## TmZn (Pm3̄m, #221)
r²SCAN+rVV10 results
lattice constant a: 3.471 Å
observed: a = 3.515 Å (CsCl type, X-ray powder diffraction)

## epsilon-Cu₃Sn (Cmcm, #63)
SCAN results
lattice constant a: 5.496 Å
lattice constant b: 47.731 Å
lattice constant c: 4.236 Å
observed: a = 5.521, b = 47.781, c = 4.334 Å (293 K, diffraction, on the paper's own axes)

## PtHg (P4/mmm)
r²SCAN+D4 results
lattice constant a: 2.991 Å
lattice constant c: 3.893 Å
observed: a = 2.971, c = 3.825 Å (diffraction)

## KH3Se2O6 (Pbcn)
vdW-DF-cx results
lattice constant a: 16.038 Å
lattice constant b: 6.199 Å
lattice constant c: 6.326 Å

## CsInCl₃ (I4/m, #87)
BLYP results
lattice constant a: 8.018 Å
lattice constant c: 11.576 Å

## B2 LaAg
BLYP results
lattice constant a: 3.910 Å
observed: a = 3.792 Å (1.8 K, neutron diffraction)

## delta-yttrium(II) hydride (Fm3̄m, #225)
rVV10 results
lattice constant a: 5.224 Å
observed: a = 5.2 Å (fluorite)

## karrooite (MgTi2O5) (Cmcm)
r²SCAN+rVV10 results
lattice constant a: 3.724 Å
lattice constant b: 9.704 Å
lattice constant c: 9.985 Å
observed: a = 3.745, b = 9.749, c = 9.991 Å (powder XRD, on the paper's own axes)